orthorhombic Al1 Ga1 O3 [Pmn21, No. 31], -0.5% biaxial strain in the (001) plane; GGA-PBEsol; volume per atom 14.0 Å³/atom
rhombohedral N8 Pb1 Si5 [R-3m, No. 166]; GGA-PBE; effective mass of electrons 0.30 m_0
cubic Laves phase HfZn2; GGA-PBEsol; unit-cell edge length a 7.231 Å; ρ_calc 10.87 g/cm3; mean nearest-neighbor separation 2.704 Å; vs expt.: a = 7.32 Å (diffraction)
tetragonal ordered Ga0.25Al0.75N [P-4m2, No. 115], at 10 GPa; GGA-PBEsol (remark: without LO-TO splitting); maximum zone-center phonon frequency (no LO-TO splitting) 854 cm-1
orthorhombic Fe2 Sc3 Si3 [Cmcm, No. 63], +1.12% shear strain between [100] and [010]; PET-OMat-S (machine-learned potential); elastic strain energy 0.537 meV per atom; tangential stress 1.010 GPa
zinc-blende InP [F-43m], +1.2% shear strain between [110] and [001]; GGA-PBEsol; mean nearest-neighbor separation 2.537 Å; minimum first-shell coordination distance d_min of In 2.537 Å; maximum first-shell bond length around indium 2.546 Å
tetragonal Al2 Ga1 In1 N4 [P-42m, No. 111], +0.8% uniaxial strain along [001]; HSE06@PBE; computed lowest direct bandgap 3.086 eV
orthorhombic Ag1 Al1 [Cmmm, No. 65]; GGA-PBE; D(E) averaged from about 0.2 eV below to about 0.2 eV above E_F 0.283 states/eV per atom; mean Fermi velocity ⟨v_F⟩ 10.76 10⁵ m/s
α-CuInSe2; GGA-PBE; volume per atom 25.5 Å³/atom; vs expt.: volume 24.24 Å³/atom (diffraction)
trigonal Cd1 P2 Sn1 [P3m1, No. 156], +1.5% uniaxial strain along [11-20], other dimensions held; PBE+D3(BJ); D(E) averaged from about 0.2 eV below to about 0.2 eV above E_F 0.139 states/eV per atom
wurtzite SiGe [P63mc]; GGA-PBE; bulk elastic modulus 75 GPa
hexagonal Ba5 Bi3 [P63/mcm, No. 193]; revPBE+D3(BJ) (remark: doubtful: it includes the strain energy of another functional's geometry); formation energy per atom -0.91 eV/atom